Calculated properties

chalcopyrite ZnSiP<sub>2</sub> (I-42d) was studied in r2SCAN, where its lattice constant a equals 5.374 Å, its lattice constant c equals 10.46 Å, its density equals 3.418 g/cm³ and its mean distance to the nearest neighbour equals 2.280 Å. Experimentally, it has a = 5.4, c = 10.441 Å (chalcopyrite, 298 K) and a density of 3.39 g/cm³ (X-ray).
Within r2SCAN, Ga1 In1 N2 (P-4m2) is found to have a volume of 13.4 Å³ per atom.
Ag1 Cs3 K2 Sb2 (R-3m) (biaxially strained by -3% in the (0001) plane) was studied in PET-OMAD-S (machine-learned potential), where its lowest optical phonon at the zone centre (negative if imaginary) equals 40.25 cm⁻¹.
Within r2SCAN, Ge1 Hf2 O8 Si1 (C222) is found to have a formation energy of -2.90 eV per atom.
Within HSE06, Ag1 Ni1 Si6 Sr2 (Amm2) is found to have a volume of 18.4 Å³ per atom.
Ni2B (I4/mcm) (-1.2% uniaxial strain along [001]) was studied in r2SCAN, where its lowest optical phonon at the zone centre (negative if imaginary) equals 163.5 cm⁻¹.
Within r2SCAN, Hg3 Mg2 S8 Zn3 (P3m1) is found to have a formation energy of -0.84 eV per atom.
Within r2SCAN, Al3 Nb2 Ru1 (R-3m) is found to have a resistivity at 300 K of 48.2 μΩ cm.
Within PBEsol, Pt1 Sn1 (Pnma) is found to have a formation energy of -0.54 eV per atom. As measured, Pt1 Sn1 (P63/mmc) has a formation enthalpy of -117 kJ/mol (give or take 0.022, at 298 K, by direct calorimetry).
Au1 Ca1 Si1 Zn2 (I4mm) (-3.6% uniaxial deformation along [100], cell otherwise fixed) was studied in HISS (remark: without LO-TO splitting), where its highest zone-center phonon frequency equals 352 cm⁻¹.
Lu2 O6 Sc1 Sn3 (C2/m) was studied in r2SCAN, where its formation energy equals -2.62 eV per atom.
LaCo2Ga2B (P4/mmm) was studied in r2SCAN, where its volume equals 15.1 Å³ per atom.
Within LDA, Mg4 Pb1 S3 Se2 (C2/m) (remark: doubtful: it includes the strain energy of another functional's geometry) is found to have a formation energy of -1.18 eV per atom.
Within vdW-DF2, Cu2 S4 Sn1 Zn1 (I-4) (-4.5% axial strain in the [001] direction) is found to have a calculated band gap of 0.00 eV.
BiSeO (I4/mmm) was studied in PBEsol (remark: doubtful: the gap is so narrow that the bands may be inverted), where its hole mass (harmonic mean over directions) equals 0.587 m_e.
Within rev-vdW-DF2, Cd1 Cu2 S2 Si1 Te2 (C2) (remark: doubtful: it includes the strain energy of another functional's geometry) is found to have a formation energy of -0.32 eV per atom.
Within PET-MAD-S 1.6 (machine-learned potential), chalcopyrite CuGaSe<sub>2</sub> is found to have a mean lattice thermal conductivity at 300 K of 6.295 W/(m K), a lattice thermal conductivity across the c axis at 300 K of 6.125 W/(m K), a lattice thermal conductivity along the c axis at 300 K of 6.633 W/(m K) and a mean lattice thermal conductivity at 300 K with a single isotope of each element of 6.338 W/(m K).
KRbCdZn2Se4 (Cm) was studied in AM05, where its calculated band gap equals 1.33 eV.
B1 Hg2 Li1 Se4 (I-4) was studied in WC, where its volume equals 22.7 Å³ per atom.
Within LDA, Ag1 C4 N4 Ni1 (Cmcm) is found to have a net magnetic moment of 0.00 μB per atom.
Within PET-OMat-S (machine-learned potential), Au4 B1 Mg2 Sc2 (I4/mmm) (remark: without LO-TO splitting) is found to have a highest zone-center phonon frequency of 481 cm⁻¹.
Within vdW-DF2, Al1 N1 (biaxially strained by -1.6% in the (11-20) plane) is found to have an energy relative to the unstrained cell of 7.053 meV/atom and a mean in-plane stress, positive in tension of -6.384 GPa.
diamond cubic Sn (-0.8% axial strain in the [001] direction) was studied in PET-OMat-S (machine-learned potential), where its energy relative to the unstrained cell equals 0.178 meV/atom and its uniaxial stress, positive in tension equals -0.218 GPa.
Within HSE06, Pt1 Sb1 Zn1 (F-43m) (remark: without LO-TO splitting) is found to have a highest zone-center phonon frequency of 150 cm⁻¹.
As4 Cl4 S1 Se3 (Cm) was studied in r²SCAN+D3(BJ), where its formation energy equals -0.43 eV per atom.
Within SCAN+rVV10, Rh1 Sn1 Zn1 (F-43m) (constrained to the AgZnSn lattice) is found to have a density of states within about 0.2 eV of the Fermi level of 0.538 states/eV per atom and a mean Fermi velocity of 7.919 10⁵ m/s.
Within PBEsol, Al3 Cu2 Ti3 (P3m1) is found to have a net magnetic moment of 0.13 μB per atom.
Within MVS, Ag1 Cd1 Cu1 S3 Se1 Sn1 (P1) (biaxially strained by -1.5% in the (010) plane) is found to have a calculated smallest direct gap of 0.843 eV.
IrCu (P4mm) was studied in OFR2, where its density of states within about 0.2 eV of the Fermi level equals 0.957 states/eV per atom.
Within TM, φ-AgIn<sub>2</sub> (I4/mcm) (biaxially strained by -4.5% in the (110) plane) is found to have a density of states within about 0.2 eV of the Fermi level of 0.343 states/eV per atom and a mean in-plane stress, positive in tension of -5.762 GPa.
Within PET-OMAD-S (machine-learned potential), TiW2Pt (Ama2) is found to have a volume of 15.4 Å³ per atom.
Within r2SCAN, Cd3 Hg2 Mg1 Se6 (P3m1) is found to have a calculated band gap of 0.38 eV.